Calculated properties

Ca$_2$MnSe$_3$ [Cmcm], spin-polarized, FM by MGGAC -> net magnetic moment 0.83 μB per atom
ReW3S4Se4 [Imm2] by r²SCAN+SOC -> density of states within about 0.4 eV of the Fermi level 0.196 states/eV per atom
cubic Laves phase ZrCo$_2$, +1% (001) biaxial strain by DFT (r2SCAN) -> density 8.590 g/cm³, mean distance to the nearest neighbour 2.552 Å, shortest distance from Co to its first shell of neighbours 2.419 Å, longest distance from Co to its first shell of neighbours 2.443 Å, strain normal to the (001) plane -0.954 % [observed: unstrained ZrCo2 (Fd-3m): density 8.46 g/cm³]
VAu [P4/mmm] by DFT (LDA) (remark: not the ground state; doubtful) -> formation energy 0.03 eV per atom
β-WB [Cmcm], +1.6% uniaxial strain along [010] by BEEF-vdW -> calculated band gap 0.00 eV [observed: unstrained WB (β, orthorhombic Bf CrB-type, Cmcm): band gap 0 eV (metallic, no gap)]
GeHBr$_3$ [P6$_3$] by revM06 -> calculated smallest direct gap 6.612 eV
Co2Hf3Ge4 [C2/m] by DFT-PBEsol -> calculated band gap 0.00 eV
FePt4PdP [P4/mmm] by DFT (r2SCAN) -> volume 14.9 Å³ per atom
MgMoS$_4$ [P2/c] by DFT-PBEsol -> formation energy -0.63 eV per atom
Os$_4$Ni$_5$ [I4/mmm] by DFT-PBEsol -> volume 12.1 Å³ per atom
Co$_6$Rh [C2/m] by DFT (r2SCAN) -> density 9.467 g/cm³, mean distance to the nearest neighbour 2.480 Å, lattice constant a 8.369 Å, lattice constant b 2.561 Å, lattice constant c 7.502 Å, β of the conventional cell 95.07 °
BaAs3 [C2/m], -1% uniaxial strain along [001] by AM05 -> volume 27.5 Å³ per atom
C$_4$H$_6$I$_2$N$_2$Zn [Cmcm] by HSE06+D3 -> volume 17.7 Å³ per atom [observed: volume 17.37 Å³/atom (220 K, diffraction)]
C8H4N2 [P21/c] by DFT (r2SCAN) (remark: doubtful) -> hole mass (harmonic mean over directions) 2.285 m_e
ZrICl [P-1] by HSE06+D3 -> calculated band gap 0.96 eV
PtAg$_3$ [Pm-3m], +2.4% shear deformation between [001] and [110] by MACE-MPA-0 (machine-learned potential) -> energy relative to the unstrained cell 1.714 meV/atom, shear stress 1.328 GPa